Crystal	Space group	System	observed	Method	Remark	Result
Ni3Pt	P6_3/mmc	cobalt incorporated on the nickel sublattice, sublattice concentration 1/18	-	HSE12s	doubtful: the cells may be in different spin or electronic states, so their differences needn't come from the stated change	density of states within about 0.4 eV of the Fermi level 0.280 states/eV per atom; spin polarisation near the Fermi level -41.32 %; net spin moment of the cell 23.05 μB; largest spin moment on one atom 2.512 μB
CrIr5V4 (110) surface	P4/mmm	slab thickness = 7.6 Å	-	HSE06 hybrid DFT	-	calculated band gap 0.0 eV
BaP2Pd4Sn	P4/mmm	neutral palladium-on-tin antisite, 32-atom supercell	-	HSE06 hybrid DFT	-	density of states within about 0.4 eV of the Fermi level 0.429 states/eV per atom
Zr3Ti4NiSi8	Pm	-	-	r2SCAN meta-GGA	-	lattice constant a 5.133 Å; lattice constant b 3.711 Å; lattice constant c 13.04 Å
I6InRu	C2	two-dimensional crystal, 2-layer	-	BEEF-vdW	-	net magnetic moment 0.1 μB/atom
Cd2SSe	Pm	copper incorporated on the cadmium sublattice (site 1 of 6), sublattice concentration 1/12	-	r2SCAN meta-GGA	doubtful: the moment doesn't fit the electron count, so bands are partly filled on this k-mesh	net spin moment of the cell 0.827 μB; largest spin moment on one atom 0.292 μB
BeBr4Cu2 (100) surface	I-42m	slab thickness = 5.6 Å	-	HSE06 hybrid DFT	-	ionization energy 6.8 eV
AlInPSb (11-20) surface	P3m1	slab thickness = 6.3 Å	-	r2SCAN meta-GGA	-	electron affinity 4.4 eV
CSeTa2Te	P3m1	phosphorus incorporated on the carbon sublattice, sublattice concentration 1/7	-	r²SCAN+D3(BJ)	-	lattice constant a 3.406 Å; lattice constant c 9.321 Å; mean distance from the doped site to its 6 nearest neighbours 2.445 Å; change in volume per atom 2.417 %
MoTa5W4 (110) surface	P4/mmm	slab thickness = 9.1 Å	-	BEEF-vdW	doubtful	density of states within about 0.2 eV of the Fermi level 0.769 states/eV per atom
B2GaP3	P3m1	neutral boron monovacancy (site 2 of 4), 48-atom supercell, referenced to the pure elements	-	DFT-LDA	doubtful: it includes the strain energy of another functional's geometry	formation energy 3.2 eV
KNaO6Ru2	C2/c	strontium incorporated on the potassium sublattice, sublattice concentration 1/4	-	r²SCAN+D3(BJ)	not the ground state	net spin moment of the cell 7 μB; largest spin moment on one atom 0.496 μB
Ge2Ti3Zr	Fmm2	-	-	GGA-PBEsol	-	density of states within about 0.4 eV of the Fermi level 0.709 states/eV per atom; energy of mixing from Zr2Ge and Ti2Ge in the I4/mcm structure 30.11 meV/atom
scheelite-type holmium orthovanadate (001) surface	-	slab thickness = 5.5 Å	-	HSE06 hybrid DFT	-	net magnetic moment 0.7 μB/atom
Sr2TiRuO6	Fm-3m	neutral Ru vacancy, 40-atom cell, from the pure elements	-	GGA-PBEsol	doubtful	formation energy 5.1 eV
Co4InO8	F-43m	-	-	GGA-PBEsol	-	elastic constant C44 67.54 GPa; largest spin moment on one atom 0.200 μB; Poisson's ratio (Hill average) 0.366; longitudinal speed of sound in a polycrystal 6.192 km/s; transverse speed of sound in a polycrystal 2.846 km/s; elastic Debye temperature 437.7 K
Ca2InPd	P4/mmm	neutral calcium-on-palladium antisite, 32-atom supercell	-	GGA-PBEsol	-	density of states within about 0.4 eV of the Fermi level 0.571 states/eV per atom
Sb3SeZr5	P6_3/mcm	neutral zirconium monovacancy (5-fold site), 36-atom supercell, referenced to the pure elements	-	HSE06 hybrid DFT	doubtful: it includes the strain energy of another functional's geometry	formation energy 1.2 eV
Au6NiPd	I4/mmm	-	-	GGA-PBEsol	-	lowest optical phonon at the zone centre (negative if imaginary) 67.71 cm⁻¹
Ag2Au6Mn (100) surface	C2/m	slab thickness = 8.6 Å	-	r²SCAN+rVV10	doubtful: it includes the strain energy of another functional's geometry	surface energy 1.4 J/m2
Cs2H2SSe	P-1	-	-	r2SCAN meta-GGA	-	lattice constant a 7.403 Å; lattice constant b 7.413 Å; lattice constant c 7.958 Å; density 3.198 g/cm³; mean distance to the nearest neighbour 2.035 Å; mean distance from Cs to its 10 nearest neighbours 3.612 Å
Rb2KInF6	I4/m	Si substituting for In, 1 in 4	-	HSE06 hybrid DFT	doubtful: it includes the strain energy of another functional's geometry	substitution energy -0.4 eV
BBr2KO3Zn2	R32	-	optical gap 6.01 eV (UV absorption edge)	HSE06 hybrid DFT	-	calculated widest gap near the Fermi level 5.347 eV; calculated gap between filled and empty levels 5.347 eV
CsF6LaPb	P321	-	-	HSE06 hybrid DFT	-	calculated band gap 6.3 eV
AlAu2Ca2 (100) surface	C2/c	slab thickness = 19.7 Å	-	HSE06 hybrid DFT	doubtful: it includes the strain energy of another functional's geometry	surface energy 0.6 J/m2
Cu2Nb (11-20) surface	P6/mmm	slab thickness = 10.6 Å	-	r²SCAN+SOC	-	surface energy 2.4 J/m2
Cu4Rh3 (110) surface	I4/mmm	slab thickness = 3.8 Å	-	PET-OMat-S (machine-learned potential)	-	surface energy 2.0 J/m2
BaZnOS (barium zinc oxysulfide)	P3m1	(11-20) slab, slab thickness = 4.0 Å	-	HSE06 hybrid DFT	-	mean distance to the nearest neighbour 2.095 Å; distance between the film's outermost nuclei 2.093 Å; shortest distance between two atoms 1.851 Å
Ge3SeSn2Te4	R3m	-	-	GGA-PBEsol	-	formation energy -0.2 eV/atom
SbS2	C2/m	sheet, 1 layer	-	HSE06+D3	-	calculated smallest direct gap 2.362 eV
Al3Ga2RuSc3	P31m	neutral hydrogen at an interstitial site, 27-atom supercell	-	HSE06 hybrid DFT	-	density of states within about 0.4 eV of the Fermi level 0.339 states/eV per atom
Cd2MgO3	Cmc2_1	-	-	GGA-PBEsol	-	volume 15 Å³/atom